First-principles data

ordered Hg₀.₅Zn₀.₅Se (space group #156), (10-10) biaxial strain, ε = +1.6% by r2SCAN → volume 26.4 Å³ per atom
Ge6 Si1 Sn5 (space group #156), (11-20) biaxial strain, ε = +2% by PBEsol → volume 28.0 Å³ per atom
Ge1 O8 Zr3 (space group #115) by rigid-ion Morse (force field) (remark: doubtful) → volume 10.6 Å³ per atom [expt.: Ge1 O8 Zr3 (I-42m): volume 10.91 Å³/atom (diffraction)]
Mo3SnS5Se3 (space group P3m1), -2% uniaxial strain along [11-20] by GFN1-xTB (tight binding) (remark: doubtful: it relaxed to a cell whose proportions differ from the given one's by over 8%) → volume 18.0 Å³ per atom
Cu1 Hf1 Se1 Te1 (space group #160), at a pressure of 8 GPa by MACE-MPA-0 (machine-learned potential) → volume 19.7 Å³ per atom
C5 Nb1 Ta2 Ti2 (space group #160), at a pressure of 4.5 GPa by PBEsol → volume 10.4 Å³ per atom
C5 Mo2 Ta2 Ti1 (space group #139) by SevenNet-l3i5 (machine-learned potential) → volume 10.7 Å³ per atom
ordered Sn₀.₂Si₀.₈ (space group #8) by WC → volume 22.8 Å³ per atom
Be2 Ge2 Na1 (space group #129) by r2SCAN → volume 15.3 Å³ per atom
antifluorite Rb₂S (space group #225) by AM05 → volume 39.6 Å³ per atom [expt.: volume 37.31 Å³/atom (diffraction)]
Hg1 Te1 (space group #216) by Stillinger-Weber (force field) → volume 33.7 Å³ per atom [expt.: volume 33.85 Å³/atom (diffraction)]
ordered Sn₀.₁₂₅Ge₀.₂₅Si₀.₆₂₅ (space group #156) by revTPSS → volume 21.8 Å³ per atom
Ga2BAs3 (space group P3m1) by PET-OMAD-S (machine-learned potential) → volume 19.6 Å³ per atom
CoCu3 (space group R-3m), -3% biaxial strain in the (11-20) plane by MACE-MPA-0 (machine-learned potential) → volume 11.3 Å³ per atom
Zr3Ge3N8 (space group R3), +0.8% biaxial strain in the (0001) plane by PBE → volume 13.9 Å³ per atom
B6 Ba1 (space group #221) by r2SCAN → volume 11.1 Å³ per atom [expt.: volume 11.11 Å³/atom (diffraction)]
anatase-type ZrO2 (space group I41/amd), -3% biaxial strain in the (110) plane by PBEsol → volume 13.9 Å³ per atom [expt.: unstrained ZrO2 (P21/c): volume 11.70 Å³/atom (diffraction)]
Ni2 Pd1 Si4 Zr1 (space group #6) by r2SCAN → volume 14.3 Å³ per atom
Ca5 O1 Se4 (space group #139) by optB88-vdW → volume 23.9 Å³ per atom
O6 Pb2 Sn1 Ti1 (space group #160), +0.8% axial strain in the [0001] direction by PET-OMat-S (machine-learned potential) → volume 13.6 Å³ per atom
Cd1 Pb1 S1 Se1 (space group #156) by PBEsol → volume 31.1 Å³ per atom
As1 In6 P5 (space group #8), -2% axial strain in the [001] direction by PBEsol → volume 25.5 Å³ per atom
WSiC2 (space group Cm) by PBEsol → volume 11.5 Å³ per atom
L12 MnPt₃ (space group #221) by PBE → volume 15.2 Å³ per atom [expt.: volume 14.83 Å³/atom (diffraction)]